First-principles data

manganese dibromide (MnBr2) (space group R-3m, #166) by LDA (remark: not the ground state) → net magnetic moment 1.67 μB/atom
Gd2O3 (space group Ia-3) by r2SCAN → volume 15.8 Å³/atom; vs experimental value: volume 15.80 Å³/atom (293 K, diffraction)
HfVMn (space group Imma, #74) by LAK → calculated band gap 0.00 eV
ZnGeN2 (space group P21/c) by LDA (remark: doubtful: it includes the strain energy of another functional's geometry) → formation energy -0.38 eV/atom
Ru2IrAg (space group C2/m, #12) by TPSS → density of states within about 0.2 eV of the Fermi level 1.321 states/eV per atom, mean Fermi velocity 3.019 10⁵ m/s
Sn3C2Ge (space group P63mc, #186), (11-20) in-plane biaxial strain of -1.5% by PBEsol → lattice constant a 3.722 Å, lattice constant c 18.93 Å, density 6.537 g/cm³, mean distance to the nearest neighbour 2.242 Å, shortest distance from Ge to its first shell of neighbours 2.502 Å, longest distance from Ge to its first shell of neighbours 2.601 Å
BaSrHfPbO6 (space group Pmm2, #25) by PBE → formation energy -2.52 eV/atom
NbTiO4 (space group Pmn21, #31) by PBEsol → formation energy -2.91 eV/atom
MgZnO2 (space group P-4m2), +1% biaxial strain in the (001) plane by PBE → strain normal to the (001) plane -1.555 %
FeWSn2 (space group P21, #4) by PET-OMat-S (machine-learned potential) → volume 18.2 Å³/atom
Ca4CCl4 (space group I4/mmm, #139) by PET-OMAD-S (machine-learned potential) → shear modulus (Hill average) 28.15 GPa, Young's modulus (Hill average) 71.24 GPa, elastic constant C11 100.6 GPa, elastic constant C12 14.72 GPa, elastic constant C13 40.23 GPa, elastic constant C33 65.30 GPa
Al4PAs2Sb (space group Pm, #6) by PET-MAD-S 1.6 (machine-learned potential) → shear modulus (Hill average) 36.87 GPa, Young's modulus (Hill average) 92.92 GPa, Poisson's ratio (Hill average) 0.260, Vickers hardness (empirical estimate) 5.567 GPa, longitudinal speed of sound in a polycrystal 5.644 km/s, transverse speed of sound in a polycrystal 3.213 km/s
TaHf3Se2Te6 (space group P3m1, #156) by vdW-DF2 (remark: doubtful: it includes the strain energy of another functional's geometry) → formation energy -0.55 eV/atom
Hg3Zn3STe5 (space group P3m1, #156) by PBE (remark: doubtful: it includes the strain energy of another functional's geometry) → formation energy -0.29 eV/atom
Ga2PF (space group R3m, #160) by rev-vdW-DF2 → hole mass (harmonic mean over directions) 0.105 m_e
Zn4SeTe3 (space group Pm, #6) by Stillinger-Weber (force field) → volume 26.9 Å³/atom